NbWMo2 [Cmmm, orthorhombic], (010) face, slab thickness = 4.5 Å
functional: PBEsol
mean nearest-neighbour (NN) spacing: 2.562 Å
vertical distance between the film's topmost and bottommost nuclei: 2.394 Å
minimum interatomic distance: 2.502 Å

Cs2S3 [Cc, monoclinic], Se_S (4-fold site), substituted fraction x = 1/18
functional: PBEsol
lattice constant a: 7.569 Å
unit-cell edge length b: 10.99 Å
cell length c: 7.971 Å
average distance from the dopant site to its 2 nearest neighbors: 2.237 Å
atomic volume change ΔΩ/Ω0: 0.130 %

WMoS3O [Amm2, orthorhombic]
functional: revTPSS
remark: doubtful: it includes the strain energy of another functional's geometry
ΔE_mix vs. Cmmm WMoO4 and Cmmm WMoS4: 96.92 meV/atom

NbWSSe3 [Pmm2], Sb substituting for Nb (next to 4 S and 2 Se), 1 in 4
functional: PET-OMat-S (machine-learned potential)
remark: doubtful: it includes the strain energy of another functional's geometry
substitutional energy: 4.9 eV

Au2AgSn [P-6m2, hexagonal], (11-20) face, slab thickness = 8.3 Å
functional: PBE
DOS within ~0.2 eV of EF: 0.318 states/eV per atom

Sb2Se2Te [R3m, rhombohedral]
functional: MACE-MPA-0+D3(BJ) (machine-learned potential)
volume per atom: 28 Å³/atom
experimental value: volume = 28.79 Å³/atom (diffraction)

scrutinyite-type SnO2, Ga_Sn, substituted fraction x = 1/8
functional: MACE-MPA-0 (machine-learned potential)
substitutional energy: 0.8 eV

Mg4SiGe [R-3m, rhombohedral], (11-20) face, slab thickness = 6.7 Å
functional: HSE06
remark: doubtful: the step to a band edge, which was taken from another method's bands, may not hold here
work function: 4.2 eV